* WIn8 [I4/mmm]: DFT (r2SCAN) cell volume per atom 23.4 Å3/atom
* NiSi [C2/m]: DFT (r2SCAN) cell volume per atom 11.9 Å3/atom; vs measured: NiSi (Pnma): volume = 12.15 Å³/atom (diffraction)
* Rh6Cu3AlIn2 [C2/m]: PET-OMat-S (machine-learned potential) cell volume per atom 14.5 Å3/atom
* Zn2PtO4 [Imma, orthorhombic], Imma-ordered, unlike-pair fraction 46%: SevenNet-0 (machine-learned potential) cell volume per atom 12.0 Å3/atom
* In2HfCl6 [P-3m1, trigonal]: rev-vdW-DF2 cell volume per atom 27.3 Å3/atom
* C2N2O3 [Pnma, orthorhombic]: rVV10 cell volume per atom 13.7 Å3/atom
* PbGeSeO6 [P312, trigonal], uniaxial strain ε = -0.75% along [0001]: DFT (r2SCAN) cell volume per atom 12.8 Å3/atom
* C6F15P [R-3]: MACE-MPA-0+D3(BJ) (machine-learned potential) cell volume per atom 13.8 Å3/atom; vs measured: volume = 12.85 Å³/atom (100 K, diffraction)
* HfNi7 [P-6m2, hexagonal]: GAM cell volume per atom 12.1 Å3/atom
* RbY2TlSe4 [P-6m2], -1% biaxial strain in the (11-20) plane: MACE-MPA-0 (machine-learned potential) cell volume per atom 30.4 Å3/atom
* Zn2In2S2Se3 [P-3m1]: r²SCAN+D3(BJ) cell volume per atom 23.2 Å3/atom
* CaIn2SiO6 [Cc, monoclinic], -2.4% (001) biaxial strain: PET-OMAD-S (machine-learned potential) cell volume per atom 12.6 Å3/atom
* Ti2Se3 [R-3m]: r²SCAN+rVV10 cell volume per atom 20.5 Å3/atom
* NbPt2Se5Te [P3m1, trigonal]: rVV10 cell volume per atom 23.4 Å3/atom
* SbP3N4 [Cm, monoclinic]: PET-OMat-S (machine-learned potential) cell volume per atom 16.1 Å3/atom
* Ta2W3N5 [Amm2], at 10 GPa: DFT-PBEsol cell volume per atom 10.1 Å3/atom